Simulation summary

With r2SCAN+rVV10, we obtain for ScCrGe$_2$ (Pbam) a cell volume per atom of 16.5 A^3/atom.

With HSE06+D3, we obtain for Bi$_2$CdS$_4$ (R$\bar{3}$m) a cell volume per atom of 23.1 A^3/atom.

Calculations on YPt$_2$Al (P6$_3$/mmc) with r²SCAN yield a cell volume per atom of 18.6 A^3/atom.

With r²SCAN, we obtain for Yb$_2$Zn$_{17}$ (R$\bar{3}$m) a cell volume per atom of 15.5 A^3/atom. In the lab, Yb2Zn17 (R-3m) shows a volume of 16.38 Å³/atom (diffraction).

With r²SCAN, we obtain for iron ditelluride (Pa$\bar{3}$) a cell volume per atom of 24.7 A^3/atom. Experimentally, FeTe2 (Pnnm) has a volume of 21.44 Å³/atom (diffraction).

With r²SCAN, we obtain for indium orthovanadate-V a cell volume per atom of 11.0 A^3/atom. In the lab, InVO4 (Cmcm) shows a volume of 13.53 Å³/atom (diffraction).

Calculations on SmMgPt (P$\bar{6}$2m) with r²SCAN yield a cell volume per atom of 21.9 A^3/atom. In the lab, it shows a volume of 21.82 Å³/atom (diffraction).

With r2SCAN+rVV10, we obtain for MgCd$_3$(CO$_3$)$_4$ (R$\bar{3}$) a cell volume per atom of 10.7 A^3/atom.

Calculations on Hf$_3$NbO (Pm$\bar{3}$m) with r²SCAN yield a cell volume per atom of 17.5 A^3/atom.

Calculations on beryllium perrhenate (P$\bar{3}$m1) with r²SCAN yield a cell volume per atom of 14.1 A^3/atom.

Calculations on Sm2Mo2C3 (P21/c) with r²SCAN yield a cell volume per atom of 15.4 A^3/atom.

With r2SCAN+rVV10, we obtain for SrAlSnH (P3m1) a cell volume per atom of 22.1 A^3/atom.

With r2SCAN+rVV10, we obtain for MgCr$_2$Se$_4$ (Fd$\bar{3}$m) a cell volume per atom of 21.7 A^3/atom.

With HSE06, we obtain for Ag2GaAlTe4 (I-4) a cell volume per atom of 30.8 A^3/atom.

With r2SCAN+rVV10, we obtain for LiSnSbSe$_3$ (P3m1) a cell volume per atom of 24.4 A^3/atom.

With r²SCAN, we obtain for NbNi2Ir (Cmcm) a cell volume per atom of 13.0 A^3/atom.

Calculations on V$_5$Sn (Cmmm) with r²SCAN yield a cell volume per atom of 14.6 A^3/atom.

With r2SCAN+rVV10, we obtain for Sc5C (R-3m) a cell volume per atom of 21.5 A^3/atom.

With HSE06, we obtain for In$_2$SbP (P$\bar{4}$m2) a cell volume per atom of 30.1 A^3/atom.

With vdW-DF-cx, we obtain for Bi$_2$Sn$_2$S$_5$ (P$\bar{3}$m1) a cell volume per atom of 24.9 A^3/atom.

With HSE06, we obtain for La$_4$AgO$_7$ (C2/m) a cell volume per atom of 15.7 A^3/atom.

Calculations on CrZr$_7$(P$_2$O$_7$)$_8$ (P$\bar{1}$) with PBEsol yield a cell volume per atom of 14.5 A^3/atom.

Calculations on NbIrSi (Pnma) with r²SCAN yield a cell volume per atom of 14.8 A^3/atom. Experimentally, it has a volume of 14.76 Å³/atom (diffraction).

With r2SCANh, we obtain for Cu$_8$Sn$_3$MoSe$_4$S$_8$ (Cm) a cell volume per atom of 20.7 A^3/atom.